DFT results

A chemically disordered alloy of ZrxTi1−xTe2 (x = 0.762) (#164) was studied in r2SCAN+rVV10, where its volume equals 30.0 Å³ per atom.
A chemically disordered alloy of Ba3V1.3Nb0.7O8 (#166) was studied in DFT-r2SCAN, where its volume equals 16.4 Å³ per atom.
Within r2SCAN+rVV10, trigonal Fe1 Nb2 S4 (#164) is found to have a volume of 16.8 Å³ per atom.
monoclinic Ag2 I8 Th1 (#12) was studied in r2SCAN+rVV10, where its volume equals 42.7 Å³ per atom.
Y4N3 (R-3m) was studied in r2SCAN+rVV10, where its volume equals 17.2 Å³ per atom.
monoclinic B2 Co1 O4 (#15) was studied in r2SCAN+U, where its volume equals 7.9 Å³ per atom.
Gd4B3C4 (P2/m) was studied in DFT-r2SCAN, where its volume equals 14.4 Å³ per atom. As measured, Gd4B3C4 (P-1) has a volume of 14.27 Å³/atom (293 K, diffraction).
monoclinic As1 S2 Sb2 (#12) was studied in r2SCAN+rVV10, where its volume equals 24.5 Å³ per atom. In experiments on As1 S2 Sb2 (C2/m), the volume is 24.04 Å³/atom (diffraction).
A random alloy of Cu3As0.875Sb0.125Se4 (I-42m) was studied in DFT-r2SCAN, where its volume equals 21.6 Å³ per atom.
Within DFT-r2SCAN, α-quartz GeO2 (P3121) is found to have a volume of 13.6 Å³ per atom. In the lab, it shows a volume of 13.53 Å³/atom (diffraction).
A random alloy of W1.25V3.75Si3 (I4/mcm) was studied in DFT-r2SCAN, where its volume equals 13.2 Å³ per atom.
A chemically disordered alloy of Ir1−xPtx (x = 0.746) (#225) was studied in DFT-r2SCAN, where its volume equals 15.0 Å³ per atom.